Simulation summary

Experimentally, YbMn2Sb2 (P-3m1) has an ordered moment of 3.6 μB (for Mn, give or take 0.1, by neutron diffraction). When YbMn2Sb2 (P-3m1) is calculated with r2SCAN+rVV10 (remark: 4f levels left out; 4f moments left out), the highest spin moment of any atom is 4.206 μ_B.

When trigonal Ga2PAs (P3m1, No. 156) (under biaxial strain of -1% in the (10-10) plane) is calculated with PET-OMat-S (machine-learned potential), the average volume per atom is 22.0 Å³ per atom.

When monoclinic HfV3C4 (C2/m, No. 12) is calculated with DFT-r2SCAN, the mean density of states in a window of roughly ±0.2 eV centred on EF is 0.490 states/eV per atom.

We ran DFT-PBEsol on Pb4SnSe5 (I4/mmm) and found that its bulk modulus K is 51 GPa.

When Ba2SnTiO6 (P4/mmm) is calculated with revPBE, the mh* (harmonic average over directions) is 1.345 m₀.

We ran DFT-PBEsol on B2 ScCd (Pm-3m, No. 221) and found that its enthalpy of formation is -0.33 eV per atom.

In experiments on Na2SrSiS4 (trigonal, R3c), the density is 2.638 g/cm³ (calculated from lattice parameters). We ran DFT-r2SCAN on tetragonal Na2SrSiS4 (P-42c, No. 112) and found that its density ρ is 2.324 g/cc, its mean nearest-neighbour (NN) spacing is 2.444 Å, its lattice constant a is 7.222 Å and its unit-cell edge length c is 7.942 Å.

We ran DFT-PBEsol on HfZr3Si4O4 (I4mm) and found that its enthalpy of formation is -1.90 eV per atom.

When cubic Mn2Ta2O7 (Fd-3m, No. 227) is calculated with DFT-PBE (remark: not the ground state), the highest spin moment of any atom is 4.960 μ_B.

We ran DFT (LDA) on monoclinic GePb3 (P2/m, No. 10) and found that its enthalpy of formation is 0.11 eV per atom.

We ran DFT-r2SCAN on hexagonal BaSr2Ni6O12 (P-6, No. 174) and found that its highest spin moment of any atom is 1.210 μ_B.

We ran PET-OMAD-S (machine-learned potential) on tetragonal In4GaSb5 (I-4m2, No. 119) and found that its VRH shear modulus G is 19.90 GPa, its polycrystalline Young's modulus (Hill) is 51.54 GPa, its single-crystal elastic constant C11 is 71.58 GPa, its single-crystal elastic constant C12 is 17.04 GPa, its single-crystal elastic constant C13 is 34.93 GPa and its single-crystal elastic constant C33 is 60.26 GPa.

We ran DFT-PBE on defect chalcopyrite cadmium gallium telluride (I-4, No. 82) (+1.5% [001] uniaxial strain) and found that its strain averaged over the two transverse directions is -0.561 %.

When tetragonal YBiSbO4Br (I4/mmm, No. 139) is calculated with PET-OMat-S (machine-learned potential), the frequency of the lowest Γ-point optical mode (negative values denote imaginary frequencies) is 58.22 cm⁻¹.

When rhombohedral Zr3Si3N8 (R3, No. 146) is calculated with DFT-PBEsol, the average electron effective mass is 1.13 m₀.

When orthorhombic Y2Zr3Al3 (Amm2, No. 38) is calculated with SevenNet-0 (machine-learned potential), the VRH shear modulus G is 13.58 GPa and the polycrystalline Young's modulus (Hill) is 38.15 GPa.